Q: What does HSE06 give for LaCrCl<sub>2</sub>F<sub>4</sub> in #139 (under biaxial strain of -1% in the (001) plane)?
A: The calculated band gap is 4.2 eV.

Q: What does HSE06+D3(BJ) give for SnSSe in R3m (remark: doubtful: it relaxed to a cell whose proportions differ from the given one's by over 8%)?
A: The calculated band gap is 0.6 eV.
Measurements on SnSSe (alloy, P-3m1) find a band gap of 1.59 eV (nanostructure, diffuse reflectance).

Task: estimate the BEEF-vdW result for ZrRuCo4 in F-43m (-1% biaxial strain in the (001) plane).
Answer: calculated band gap 0.0 eV

Task: estimate the HSE06 result for TiAu<sub>4</sub> in #12.
Answer: calculated band gap 0.0 eV

Task: estimate the optPBE-vdW result for CoCuSn<sub>6</sub> in #148.
Answer: calculated band gap 0.0 eV

Q: What does r2SCAN give for NpNi<sub>2</sub>Si<sub>2</sub> in #139?
A: The calculated band gap is 0.0 eV.

Q: What does PBEsol give for Y<sub>2</sub>Pt<sub>2</sub>In in #127?
A: The calculated band gap is 0.0 eV.

Task: estimate the PBE0 result for Rb<sub>4</sub>K<sub>8</sub>SbAsBi<sub>2</sub> in #44 (under 2 GPa).
Answer: calculated band gap 1.2 eV

Task: estimate the vdW-DF-C09 result for Pt<sub>3</sub>CuSn<sub>6</sub> in #166.
Answer: calculated band gap 0.0 eV

Q: What does WC give for Fe<sub>2</sub>Ir<sub>3</sub> in #12 (spin spiral, turn angle 120°)?
A: The calculated band gap is 0.0 eV.

Task: estimate the HSE06 result for VNi<sub>3</sub>Se<sub>4</sub> in #111 (under biaxial strain of -1% in the (001) plane).
Answer: calculated band gap 0.0 eV

Task: estimate the HSE06 result for In<sub>4</sub>Ga<sub>2</sub>P<sub>5</sub>As in #156.
Answer: calculated band gap 0.9 eV